PBEsol+DMFT predicts that hexagonal MoZr<sub>5</sub>C<sub>2</sub>N<sub>4</sub> (space group P-6m2) has a calculated band gap E<sub>g</sub> of 0.00 eV.
PET-OMat-S+D3(BJ) (machine-learned potential) predicts that Ga2Sb2Te5Se (space group Cm) (on the lattice of Ga2Al2Te5Se) has a lowest ω<sub>opt</sub>(Γ) (< 0 if imaginary) of 29.52 cm⁻¹.
BLYP+D4 gives AgGaTe2 (space group I-42d) (remark: without LO-TO splitting) a maximum zone-center phonon frequency (no LO-TO splitting) of 201 cm⁻¹.
r2SCAN meta-GGA predicts that Cu2InFeSe4 (space group I-42m) (remark: without LO-TO splitting) has a maximum zone-center phonon frequency (no LO-TO splitting) of 260 cm⁻¹.
r2SCAN+D4 gives MgHg2Te3 (space group Cmc21) (remark: doubtful) a mean electronic dielectric constant ε<sub>∞</sub> of 8.800 and a zero-frequency electronic refractive index (directional average) of 2.967.
HSE06 hybrid DFT gives orthorhombic Pd<sub>2</sub>B (space group Pnnm) (biaxially strained by -1.2% in the (100) plane) (remark: without LO-TO splitting) a maximum zone-center phonon frequency (no LO-TO splitting) of 587 cm⁻¹.
r2SCAN meta-GGA predicts that tetragonal Mn<sub>6</sub>V<sub>4</sub>TiHf (space group I4/mmm) (remark: doubtful) has a crystallographic density D<sub>x</sub> of 7.215 g/cm³, an average nearest-neighbor distance ⟨d<sub>NN</sub>⟩ of 2.611 Å, an a-axis lattice constant of 4.264 Å, a unit-cell edge length c of 19.23 Å, an average distance between Ti and its 14 nearest neighbours of 2.956 Å and an average distance between Hf and its 14 nearest neighbours of 2.954 Å.
r2SCAN meta-GGA predicts that TlO3Cl (space group R3m) (remark: doubtful: two programs disagree under PBEsol) has a unit-cell edge length c of 8.097 Å. Experiment gives it a = 6.06, c = 8.15 Å (G0_7).
rVV10 gives monoclinic GaBiSe<sub>2</sub>Te (space group P2<sub>1</sub>/m) (under an applied pressure of 3 GPa) an average DOS within approximately ±0.2 eV of the Fermi level of 0.102 states/eV per atom.
DFT (PBEsol) predicts that orthorhombic Nb<sub>3</sub>CN<sub>2</sub> (space group Amm2) has a bulk elastic modulus of 292 GPa.
HSE06 hybrid DFT predicts that HfTi2Ga (space group Pmmm) has a calculated band gap E<sub>g</sub> of 0.00 eV.
PET-MAD-S 1.6 (machine-learned potential) gives tetragonal IrCo<sub>3</sub>Nb<sub>4</sub> (space group I4/mmm) (-3% [110] uniaxial strain) a strain energy E<sub>s</sub> of 1.458 meV/atom and a uniaxial stress (+ tensile, − compressive) of -1.048 GPa.
DFT (PBEsol) predicts that monoclinic AuCu<sub>2</sub>Pt<sub>6</sub>La<sub>3</sub> (space group C2/m) has a formation energy per atom of -0.62 eV atom⁻¹.
DFT-LDA predicts that trigonal Al<sub>2</sub>InSc<sub>3</sub>N<sub>6</sub> (space group P3m1) (remark: doubtful: it includes the strain energy of another functional's geometry) has a formation energy per atom of -1.64 eV atom⁻¹.
DFT (PBEsol) predicts that rhombohedral In<sub>2</sub>Y<sub>2</sub>S (space group R-3m) ((0001)-plane biaxial strain: +2%, cell clamped out of plane) (remark: without LO-TO splitting) has a maximum zone-center phonon frequency (no LO-TO splitting) of 313 cm⁻¹.
r2SCAN meta-GGA gives tetragonal InPtRh<sub>2</sub>B (space group P4/mmm) a crystallographic density D<sub>x</sub> of 12.29 g/cm³, an average nearest-neighbor distance ⟨d<sub>NN</sub>⟩ of 2.243 Å, an a-axis lattice constant of 4.142 Å, a unit-cell edge length c of 4.146 Å and a ⟨d<sub>NN</sub>⟩ (Pt site, 2-fold coordination) of 2.073 Å.
PET-OMat-S (machine-learned potential) gives La2CrNiO6 (space group R-3) (remark: without LO-TO splitting) a maximum zone-center phonon frequency (no LO-TO splitting) of 674 cm⁻¹.
SevenNet-l3i5 (machine-learned potential) predicts that orthorhombic GaMg<sub>2</sub>In<sub>3</sub>Pd<sub>6</sub> (space group Cmmm) (remark: doubtful: it relaxed to a cell whose proportions differ from the given one's by over 8%) has a mean atomic volume of 16.9 Å³ per atom.
PET-MAD-S 1.6 (machine-learned potential) gives tetragonal InTlK<sub>2</sub>Cl<sub>8</sub> (space group I-4) a mean atomic volume of 30.5 Å³ per atom.
DFT-LDA gives tetragonal GaAg<sub>2</sub>SrGe (space group I4mm) a mean atomic volume of 20.4 Å³ per atom.
PET-MAD-S 1.6 (machine-learned potential) predicts that tetragonal CdAs<sub>2</sub> (cadmium diarsenide) (space group I4<sub>1</sub>22) (biaxially strained by -3% in the (001) plane) has a strain energy E<sub>s</sub> of 8.896 meV/atom and a half-trace of the in-plane stress tensor (compression negative) of -1.858 GPa.
r2SCAN meta-GGA predicts that AuCu2Zn (space group P4/mmm) has a lowest ω<sub>opt</sub>(Γ) (< 0 if imaginary) of 102.4 cm⁻¹.
r2SCAN meta-GGA gives tetragonal Sc<sub>3</sub>LuS<sub>4</sub>F<sub>4</sub> (space group I4mm) a calculated E<sub>g</sub> (direct) of 1.189 eV.
r2SCAN meta-GGA predicts that monoclinic KSbS<sub>2</sub> (space group C2/c) (+0.75% [010] uniaxial strain) has a longest S bond length in the first coordination shell of 2.773 Å and a strain averaged over the two transverse directions of -0.177 %.
r2SCAN+D3(BJ)-ATM gives orthorhombic InHg<sub>2</sub>KSe<sub>4</sub> (space group I222) a mean atomic volume of 30.5 Å³ per atom.
HSEsol predicts that tetragonal GeS<sub>2</sub> (germanium disulphide) (space group I-42d) has a calculated band gap E<sub>g</sub> of 3.61 eV. As measured, GeS2 (amorphous) has an optical gap of 3.07 eV (298 K, Tauc gap).
BEEF-vdW gives Sc2TeS (space group R3m) (+1% biaxial strain in the (11-20) plane) a mean atomic volume of 21.7 Å³ per atom.
MACE-MPA-0 (machine-learned potential) predicts that tetragonal YLa<sub>2</sub>Mg (space group P4mm) has a bulk elastic modulus of 32 GPa.
AM05+SOC gives hexagonal ordered Mo<sub>0.5</sub>W<sub>0.5</sub>Rh<sub>3</sub> (space group P-6m2) (remark: doubtful: it includes the strain energy of another functional's geometry) an energy of mixing ΔE<sub>mix</sub> (reference states: WRh<sub>3</sub> and MoRh<sub>3</sub>, both in space group P63/mmc) of -0.394 meV/atom.
HISS gives TiTa4 (space group R-3m) a C33 of 321.0 GPa, a C44 of 51.14 GPa, a Hill-averaged Poisson ratio of 0.364, a polycrystalline P-wave velocity of 4.342 km s⁻¹, a polycrystalline transverse sound velocity of 2.005 km s⁻¹ and an elastic Debye temperature θ<sub>D</sub> of 257.1 K.
AM05 predicts that tetragonal Zn<sub>2</sub>HfSi (space group P4/mmm) has a formation energy per atom of -0.37 eV atom⁻¹.
HISS predicts that ThSi2-type yttrium disilicide (space group I4<sub>1</sub>/amd) (-1.5% [100] uniaxial strain) has a mean atomic volume of 18.8 Å³ per atom. Experimentally, unstrained YSi2 (P6/mmm) has a volume of 17.53 Å³/atom (diffraction).